Computed values

formula	symmetry	case	functional	remark	result	measured
ZrMo2N3	P6_322	(10-10) slab, 4.3 Å film	LDA	-	density of states within about 0.2 eV of the Fermi level 0.656 states/eV per atom	-
WMoO6	Pm	-	rev-vdW-DF2	-	mean spacing of the layers 7.086 Å	-
ZrNCl	R-3m	-	HSE06	-	theoretical smallest direct gap 3.206 eV	smallest direct gap 3.4 eV (at an unstated temperature, by optical absorption)
Hf2TiSnS8	P2/m	-	HSE06	-	theoretical band gap 0.87 eV	-
In4AlP3SbAs	Pm	-	r2SCAN	doubtful: it includes the strain energy of another functional's geometry	energy of mixing from In4AlP3As2 and In4AlP3Sb2 in the R3m structure 3.740 meV/atom	-
YRu2Si2	I4/mmm	-	r2SCAN	-	lattice constant a 4.168 Å; lattice constant c 9.532 Å	a = 4.158, c = 9.546 Å (ThCr2Si2-type body-centered tetragonal, quoted experimental structure)
corundum-type indium(III) oxide	-	-	PBE	-	theoretical band gap 1.19 eV	band gap 3.0 eV (corundum type, approximate)
W2Mo2Te5Se3	Cm	-	r2SCAN	doubtful: it includes the strain energy of another functional's geometry	formation energy -0.34 eV/atom	-
B20 RuGe	-	(001) slab, 9.7 Å film	HSE06	-	work function 4.74 eV	-
NbWSeS3	Cm	-	GFN1-xTB (tight binding)	-	density of states within about 0.4 eV of the Fermi level 0.558 states/eV per atom; highest zone-centre vibration of the computed cell 392.2 cm⁻¹; energy of mixing from NbWS4 and NbWSe4 in the Pm structure -18.93 meV/atom	-
KNa4Cl5	C2/m	neutral O at an interstitial site, 30-atom cell, from the pure elements	PBE	doubtful: it relaxed to a cell whose proportions differ from the given one's by over 8%	formation energy 1.13 eV	-
ZnGaAl	R-3m	-	PBEsol	-	density of states within about 0.2 eV of the Fermi level 0.329 states/eV per atom	-
zirconium nitride bromide (ZrNBr)	-	P atom occupying a N lattice site in a sheet, 1 in 8	LDA	doubtful	ionization potential 6.18 eV	-
TaWN2	Imm2	(100) slab, 5.8 Å film	PBE	-	surface energy 2.31 J/m2	-
Cd4Te3S	P-43m	-	PET-OMAD-S+D3(BJ) (machine-learned potential)	-	volume 30.5 Å³/atom	-
orthorhombic GeS	Pnma	sheet, 2 layers	rev-vdW-DF2	-	electron affinity 3.69 eV	GeS (Pnma): electron affinity 4.11 eV (photoemission ionisation energy minus band gap)
Nb6AlSn	Pm-3	-	PET-OMat-S (machine-learned potential)	-	formation energy -0.17 eV/atom	-
MgZnCdHgSe4	Pm	-	LDA	-	electron effective mass 0.07 m_e	-
sodium nitrite (NaNO2)	Imm2	-	r2SCAN	-	volume 12.8 Å³/atom	volume 13.92 Å³/atom (diffraction)
InAlAsSb	R3m	(11-20) surface, 8.6 Å film	optB88-vdW	doubtful: it includes the strain energy of another functional's geometry	surface energy 0.45 J/m2	-
Ga2Al3AsSb4	Imm2	(100) slab, 8.7 Å film	PBE	-	theoretical band gap 0.60 eV	-
stishovite (silicon dioxide)	-	Ge atom occupying a Si lattice site, 1 in 8	PBE	doubtful: it includes the strain energy of another functional's geometry	substitution energy 3.37 eV	-
CsRbGa2S4	C2	-	SevenNet-0+D3(BJ) (machine-learned potential)	-	bulk modulus 18 GPa	-
ZrSn3O8	R-3	-	PET-OMAD-S (machine-learned potential)	doubtful: the cell and its end members may not have kept one structure	energy of mixing from SnO2 and ZrO2 in the Pa-3 structure 28.79 meV/atom	-
Mo2S3Se	Pmn21	neutral S vacancy (site 2 of 3), 24-atom cell, from the pure elements	PBE+D3(BJ)	-	formation energy 3.43 eV	-
stannite-type copper zinc tin sulfide	-	As atom occupying a S lattice site, 1 in 16	PBEsol	-	lattice constant a 5.375 Å; lattice constant c 10.85 Å; mean distance from the doped site to its 4 nearest neighbours 2.408 Å; change in volume per atom 0.805 %	-
InGa2Al3As2P4	P1	neutral In-on-Al antisite (site 3 of 3), 36-atom cell, from the pure elements	MACE-MPA-0 (machine-learned potential)	-	formation energy 0.75 eV	-
SnCdSSe	R3m	-	rev-vdW-DF2	-	lattice constant a 4.112 Å; lattice constant c 23.81 Å; density 4.890 g/cm³; mean distance to the nearest neighbour 2.620 Å; mean spacing of the layers 7.935 Å	-
Mg3ZnCd2Te6	P31m	-	PBEsol	-	longitudinal speed of sound in a polycrystal 3.470 km/s; transverse speed of sound in a polycrystal 1.661 km/s; elastic Debye temperature 173.9 K	-
TiO2	P3221	(10-11) surface, 7.8 Å film	PBEsol	-	ionization potential 7.92 eV	TiO2 (phase not stated): ionisation energy 7.3 eV
CdGeN2	R3m	(11-20) surface, 10.0 Å film	LDA	-	ionization potential 5.43 eV	-
strontium disilicide (SrSi2)	P4_332	(001) slab, 8.2 Å film	PBE	-	surface energy 0.83 J/m2	-